DFT results

At the DFT-r2SCAN level, Ir4Pt2NiPdSi8 (Cm) (remark: doubtful: it includes the strain energy of another functional's geometry) shows an enthalpy of mixing ΔH_mix from the Pm end members Ir₂PtPdSi₄ and Ir₂PtNiSi₄ of 0.867 meV per atom.

At the DFT-PBE level, trigonal Ga₆P₃As₂Sb (#156) shows a VRH shear modulus G of 40.09 GPa, a VRH-averaged elastic modulus E of 99.27 GPa, a C11 of 121.6 GPa, a C12 of 38.61 GPa and a C13 of 28.73 GPa.

At the LAK level, a neutral Ga antisite on the Al site (site 2 of 3) in rhombohedral Al₃GaO₆ (#146) (40-atom simulation cell, with respect to the elemental phases) (remark: doubtful: it includes the strain energy of another functional's geometry) shows a defect formation enthalpy ΔHf of 3.05 eV.

According to SevenNet-l3i5 (machine-learned potential), Gd4Lu3ScO12 (P-1) has a transverse elastic wave velocity in the polycrystal of 2.859 km s⁻¹ and a Debye characteristic temperature from elastic data of 398.0 K.

According to DFT-PBE, the (101) tetragonal dinickel boride surface (#140) (film thickness 6.5 Å) has an average nearest-neighbor distance of 2.021 angstrom, a separation of the film's two opposite outermost atomic planes of 5.246 angstrom and a minimum atomic pair distance r_min of 1.954 angstrom.

According to DFT-r2SCAN, hexagonal CaKCO₃F (#187) has a volume per atom of 14.2 A^3/atom. Experimentally, it has a volume of 14.34 Å³/atom (295 K, diffraction).

At the DFT-PBEsol level, orthorhombic GaInPAs (#31) shows a volume per atom of 23.9 A^3/atom.

According to AM05, the (101) ThCr2Si2-type Zn₂BaAs₂ surface (film thickness 3.9 Å) has a CBM depth below vacuum of 2.93 eV.

At the PBEsol+D3 level, the (110) orthorhombic Sn₂F₃I surface (#63) (film thickness 12.2 Å) shows an E_surf of 0.35 J m⁻².

At the MACE-MPA-0 (machine-learned potential) level, the (112̄0) rhombohedral NiCoVSi₃ surface (#160) (film thickness 5.7 Å) shows an E_surf of 1.69 J m⁻².

At the PBE+D3(BJ) level, the (0001) face of low quartz (silicon dioxide) (film thickness 5.4 Å) (remark: doubtful: it includes the strain energy of another functional's geometry) shows an E_surf of 2.33 J m⁻². Experiment gives SiO2 (quartz, P3121) a mean surface energy of 0.78 J/m² (powder).

At the MS2 level, TaSiC2 (P3m1) (under +4.5% of biaxial strain in the (0001) plane (on the ordered crystal's own axes)) shows a DOS within ~0.4 eV of EF of 0.403 states/eV per atom.

At the DFT-PBE level, the (010) orthorhombic NiCoGeSi surface (#31) (film thickness 15.9 Å) shows an electron work function of 4.68 eV.

According to DFT-PBEsol, the neutral In vacancy in trigonal InSc₂N₃ (#164) (48-atom host supercell) has a largest local spin magnetic moment μ_spin of 0.114 μB.

According to DFT-PBE, neutral interstitial O in tetragonal Rh₃Pt₅ (#139) (32-site supercell, μ_Pt at the Pt-rich limit) (remark: doubtful: it includes the strain energy of another functional's geometry) has a defect formation enthalpy ΔHf of 2.45 eV.

At the DFT-PBE level, substitutional Hf on the Al site in rhombohedral Al₂PBi (#166) (5.56% Hf doping, -1.2% biaxial strain in the (0001) plane) shows a DOS within ~0.4 eV of EF of 0.409 states/eV per atom.

At the DFT-r2SCAN level, ScAlO3 (R3c) (remark: doubtful) shows a CBM effective mass of 2.63 m_e.

At the SevenNet-l3i5 (machine-learned potential) level, substitutional P on the C site in monoclinic Nb₂TaCN₂ (#5) (at a (100) biaxial strain of +2.4% (ordered structure's axes), site fraction 1/4) shows an energy of substitution of 0.48 eV.

At the DFT-r2SCAN level, the (001) surface of Cs2Se (Pnma) (5.3 Å film) shows a CBM depth below vacuum of 0.60 eV.

At the DFT-r2SCAN level, VHf2NbO8 (I-4) shows an a-axis lattice constant of 4.987 angstrom, a cell parameter along the c axis of 10.35 angstrom, a volumetric mass density of 8.112 g/cc, an average nearest-neighbor distance of 1.952 angstrom and an average bond length from Hf to its 8 closest atoms of 2.192 angstrom.

At the revPBE+D3(BJ) level, orthorhombic In₂Mg₂Ba₄Si₃Ge (#42) shows a DOS within ~0.4 eV of EF of 0.470 states/eV per atom.

At the DFT-r2SCAN level, the neutral Se vacancy (next to 3 Sn) in trigonal SnNbSe₄ (#164) (24-atom host supercell) shows a DOS within ~0.4 eV of EF of 0.367 states/eV per atom.

At the DFT-PBEsol level, substitutional Fe on the Co site in hexagonal Co₃Si (#194) (1 out of 18) shows an a-axis lattice constant of 4.899 angstrom, a cell parameter along the c axis of 3.909 angstrom, a ⟨dNN⟩ (dopant site, 12-fold coordination) of 2.436 angstrom and a volume change per atom of 0.424 %.

At the DFT-PBEsol level, substitutional Cd on the Tl site in hexagonal In₂TlNaC₂ (#187) (1 out of 4) shows an energy of substitution of 0.57 eV.